Computed values

formula & space group & case & measured & method & remark & result \\
\hline
MgB2O4 & C2/c & - & - & r²SCAN & - & volume per atom 7.8 Å3/atom \\
BaCo$_2$O$_3$ & Cmc2$_1$ & - & - & r²SCAN+U & - & volume per atom 15.0 Å3/atom \\
Ti$_2$O$_3$ & C2 & - & - & r²SCAN+U & - & magnetic moment per atom 0.00 μB/atom \\
Au$_2$Si$_3$Bi & Cmcm & - & - & r²SCAN & - & mass density 8.66 g/cm^3; decomposition energy ΔE$_d$ (compound minus competing phases) 76 meV per atom; E$_{coh}$ 3.79 eV/atom; density of states at the Fermi level 0.22 per eV per atom \\
Al$_2$VTe$_4$ & P$\bar{3}$m1 & - & - & r²SCAN+rVV10 & - & E$_{form}$ -0.56 eV/atom \\
ScNi$_2$Al$_2$Si & P3m1 & - & - & r²SCAN & - & E$_{form}$ -0.60 eV/atom \\
SmPtGeBr7 & Cmcm & - & - & r²SCAN+rVV10 & 4f levels left out & calculated smallest direct gap 1.06 eV \\
BaPd$_3$Si$_5$ & P2$_1$/m & - & - & r²SCAN & - & magnetic moment per atom 0.00 μB/atom \\
MnBe & Pm$\bar{3}$m & - & - & PBEsol+DMFT at 600 K with a fixed double counting & - & smaller of the magnetic-ion shares of the valence and conduction band edge states in DMFT, taken as 0 when no gap exists or a wide band sets it 0.00 %; DMFT lasting moment m averaged over the Mn sites 2.25 μB \\
Sc$_2$FeRh$_4$AlB$_2$ & Pmc2$_1$ & - & - & r²SCAN & - & magnetic moment per atom 0.00 μB/atom \\
MoSeF$_9$ & P6$_3$ & - & - & r²SCAN+U+rVV10 & - & mass density 3.63 g/cm^3 \\
MnGeO$_4$ & Pmmm & - & - & r²SCAN & - & mass density 5.73 g/cm^3; decomposition energy ΔE$_d$ (compound minus competing phases) 3 meV per atom; E$_{coh}$ 4.99 eV/atom \\
Na2CoAlO4 & P2/m & - & - & r²SCAN & - & compression modulus 154 GPa \\
ZnNiTiO(PO4)2 & Pnma & - & - & r²SCAN+U & - & volume per atom 11.7 Å3/atom \\
LiAl(SeO$_4$)$_2$ & C2 & - & - & HSE & - & calculated smallest direct gap 6.15 eV \\
Nb$_3$N & P2$_1$/m & - & - & r²SCAN & - & shear modulus 45.7 GPa; Young's modulus (Y) 128 GPa \\
ScNiSi3 & Cmmm & - & - & r²SCAN & - & E$_{form}$ -0.64 eV/atom \\
ZrNiCu2 & Cm & - & - & r²SCAN & - & E$_{form}$ -0.24 eV/atom \\
GeTe & R$\bar{3}$m & - & GeTe (Fm-3m): volume = 27.16 Å³/atom (diffraction) & r²SCAN+rVV10 & - & volume per atom 28.5 Å3/atom \\
WRe4OsC3 & P63mc & - & - & r²SCAN & - & magnetic moment per atom 0.00 μB/atom \\
Mn$_3$InAl$_5$ & P4/nmm & - & - & r²SCAN & - & mass density 4.90 g/cm^3; decomposition energy ΔE$_d$ (compound minus competing phases) 81 meV per atom; E$_{coh}$ 3.51 eV/atom; density of states at the Fermi level 0.40 per eV per atom \\
W$_3$CrFe$_6$Ge$_2$ & P3m1 & - & - & r²SCAN & - & E$_{form}$ 0.05 eV/atom \\
W$_7$Mo & R$\bar{3}$m & - & - & r²SCAN & - & compression modulus 315 GPa \\
Y$_2$VMnC$_3$ & C2/m & double counting: fixed, bands: r2scan, kelvin: 600 & - & r²SCAN+DMFT at 600 K with a fixed double counting, paramagnetic & - & DMFT bandgap E$_g$ in the PM phase 0.0 eV; DMFT long-time local moment along one axis in the paramagnetic state, maximum over sites 0.69 μB; largest DMFT instantaneous on-site magnetic moment (z component) 2.06 μB \\
Cr2RuS5 & P-1 & - & - & r²SCAN+rVV10 & - & mass density 4.62 g/cm^3; decomposition energy ΔE$_d$ (compound minus competing phases) 198 meV per atom; E$_{coh}$ 4.44 eV/atom; density of states at the Fermi level 0.01 per eV per atom \\
InAl2As3 & Cc & - & - & r²SCAN+rVV10 & - & mass density 4.48 g/cm^3; E$_{coh}$ 3.74 eV/atom \\
AuRhS$_2$ & R$\bar{3}$m & - & - & AFQMC on cohesion (against r²SCAN) & - & auxiliary-field quantum Monte Carlo correction to the cohesive energy 0.11 eV/atom \\
Cu$_2$GeO$_5$ & C2/c & - & - & r²SCAN & - & magnetic moment per atom 0.00 μB/atom \\
MoH$_2$F$_8$ & C2 & - & - & HSE & - & calculated smallest direct gap 5.50 eV \\
Co$_3$MnO$_4$ & Pmn2$_1$ & - & - & r²SCAN+U & - & compression modulus 136 GPa \\
Ta$_2$PtTe$_5$ & Cmcm & spin-restricted & - & r²SCAN+rVV10 & - & volume per atom 27.6 Å3/atom \\
Cu$_2$RuO$_4$ & P$\bar{3}$m1 & - & - & r²SCAN & - & E$_{form}$ -0.71 eV/atom \\